Calculated properties

[GFN1-xTB (tight binding)] pseudobrookite MgTi2O5, at 3 GPa: volume per atom = 9.7 A^3/atom; vs measured: MgTi2O5 (Cmcm) at ambient pressure: volume 11.37 Å³/atom (diffraction)
[PET-OMat-S (machine-learned potential)] Ti2ZrCN2 in P3m1, -1% uniaxial strain along [1-100]: volume per atom = 10.7 A^3/atom
[PET-OMAD-S+D3(BJ) (machine-learned potential)] BaSrTi2O6 in Pmm2, #25, at 9 GPa: volume per atom = 11.4 A^3/atom
[PBE] Ga4SbAs2P in P-42m, +1% biaxial strain in the (001) plane: volume per atom = 24.8 A^3/atom
[BKS (force field)] seifertite (SiO2) in Pbcn, #60, at 8 GPa: volume per atom = 7.4 A^3/atom; vs measured: SiO2 (P3221) at ambient pressure: volume 13.03 Å³/atom (diffraction)
[PBE+D3(BJ)] V3NbS4Se4 in P-6m2, #187: volume per atom = 18.5 A^3/atom
[PBEsol] FeCo2 in C2/m, #12, +1.5% uniaxial strain along [001]: volume per atom = 10.7 A^3/atom
[GFN1-xTB (tight binding)] HfTi3O8 in C222, at 4 GPa: volume per atom = 10.4 A^3/atom
[PBEsol] MgAuGa in I-4m2, #119: volume per atom = 20.9 A^3/atom; vs measured: MgAuGa (P-62m): volume 17.62 Å³/atom (296 K, diffraction)
[PET-OMAD-S (machine-learned potential)] Bi3Sb in Pm, #6: volume per atom = 33.4 A^3/atom
[PET-OMat-S (machine-learned potential)] Pd2GeSi in P21/m, #11: volume per atom = 15.9 A^3/atom
[PW91] In3Ga5N8 in Pm, #6: volume per atom = 13.5 A^3/atom
[PET-OMat-S (machine-learned potential)] LaY in R-3m: volume per atom = 34.5 A^3/atom
[vdW-DF] WMoS4 in P-6m2, #187, -1.2% biaxial strain in the (0001) plane: volume per atom = 19.4 A^3/atom
[EAM (force field)] Co3Pt2Ni3 in P-4m2, #115, +2% biaxial strain in the (001) plane: volume per atom = 11.8 A^3/atom
[PBEsol] Mo6PtAl in Pm-3, +1% uniaxial strain along [001]: volume per atom = 15.2 A^3/atom
[LDA] GeSe in P63/mmc, #194: volume per atom = 21.5 A^3/atom; vs measured: GeSe (Pnma): volume 22.91 Å³/atom (diffraction)
[PET-OMat-S (machine-learned potential)] Rb6PAs in P-6m2: volume per atom = 43.7 A^3/atom
[PBEsol] K2InGaCl6 in Fm-3m, #225: volume per atom = 28.7 A^3/atom
[MACE-MPA-0 (machine-learned potential)] Ta7NbC2N2 in Pm, #6: volume per atom = 13.6 A^3/atom
[LDA] orthorhombic SnSe in Pnma, #62: volume per atom = 25.6 A^3/atom; vs measured: SnSe (Fm-3m): volume 27.27 Å³/atom (diffraction)
[PBE] La2AgGa in P4/mmm, #123, at 6 GPa: volume per atom = 24.9 A^3/atom
[LDA] Hf2Zr2TiN5 in I4mm: volume per atom = 11.0 A^3/atom
[bond-order (force field)] zinc blende GaAs in F-43m, #216, +2% uniaxial strain along [111]: volume per atom = 23.0 A^3/atom; vs measured: unstrained GaAs (F-43m): volume 22.59 Å³/atom (diffraction)